Simulation summary

[HSE06 hybrid DFT] NiMnF8 (P2/c): computed minimum direct band gap = 3.07 eV
[r2SCAN meta-GGA] Ni5Tl2Ga (I4/mmm): E_form = 0.06 eV atom⁻¹
[r2SCAN meta-GGA] Cu2GdO4 (C2/c), neutral vacant O site: M_tot(with vacancy) − M_tot(pristine) = 0.00 μ_B
[DFT (PBEsol)] wurtzite gallium phosphide (P63mc): computed bandgap energy = 1.28 eV; vs measured: GaP (P63mc): band gap = 2.19 eV (nanostructure, film, 10 K, photoluminescence excitation)
[HSE06 hybrid DFT] Mo5W8Te26 (Ama2): computed bandgap energy = 1.48 eV
[r2SCAN meta-GGA] Ge2TeS3 (I-4): average volume per atom = 27.2 A^3/atom
[r2SCAN+rVV10] LiGdAg8Cd2Ge4Te8Se8 (C2): density = 5.78 g/cm³, energy above the convex hull of competing phases = 87 meV per atom, atomisation energy per atom = 3.20 eV atom⁻¹
[r2SCAN+rVV10] MnZn2CdN16H32Cl8 (P2/m): density = 2.44 g/cm³, energy above the convex hull of competing phases = 150 meV per atom, atomisation energy per atom = 3.32 eV atom⁻¹
[r2SCAN meta-GGA] SnAcGe (Cmmm): E_form = -0.66 eV atom⁻¹
[r2SCAN+rVV10] Al3SbP2 (101) (P-4m2) (remark: may be polar): surface energy per unit area = 1.12 J/m^2
[r2SCAN meta-GGA] W2Be3Si (R-3m), (11-20) surface: surface energy per unit area = 2.64 J/m^2
[r2SCAN meta-GGA] AlZnPd2 (I4/mmm): average volume per atom = 14.1 A^3/atom
[r2SCAN meta-GGA] Ba2B2O5 (P21/c): computed bandgap energy = 4.58 eV
[r2SCAN+rVV10] Nb9Cs3Sb7 (Amm2): density = 6.66 g/cm³, energy above the convex hull of competing phases = 96 meV per atom, atomisation energy per atom = 4.72 eV atom⁻¹, DOS at EF = 0.41 per eV per atom
[r2SCAN meta-GGA] BaZnAl4Si2 (P4/mmm): E_form = -0.20 eV atom⁻¹
[r2SCAN+rVV10] GaIn6GdSe20 (30-1) (P1): surface energy per unit area = 0.24 J/m^2
[a fit to the RPA's screening (on r2SCAN's bands)] BeHgF4 (I41/amd): reciprocal screening length = 1.41 Å⁻¹
[r2SCAN meta-GGA] InIr2Th2 (010) (Cmmm): r2SCAN molecular adsorption energy of CH4 = -0.18 eV
[r2SCAN+rVV10] ScK3F6 (Ia-3): density = 2.52 g/cm³, atomisation energy per atom = 4.78 eV atom⁻¹
[DD-RSH-CAM with spin-orbit coupling] ZnMgO2 (P4/nmm): computed energy by which the lowest direct gap exceeds the band gap with the DD-RSH-CAM functional = 0.62 eV
[r2SCAN+rVV10] VAg2Cs4AsTe8 (P-1): K0 = 14 GPa
[r2SCAN meta-GGA] ZrCa2O4 (Pbam): density = 4.23 g/cm³, energy above the convex hull of competing phases = -7 meV per atom, atomisation energy per atom = 6.52 eV atom⁻¹
[r2SCAN meta-GGA] Co2TaAl (P63/mmc): density = 10.01 g/cm³, energy above the convex hull of competing phases = 183 meV per atom, atomisation energy per atom = 5.57 eV atom⁻¹, DOS at EF = 0.11 per eV per atom
[r2SCAN meta-GGA] Al3Ta3C (211) (Fd-3m): surface energy per unit area = 2.22 J/m^2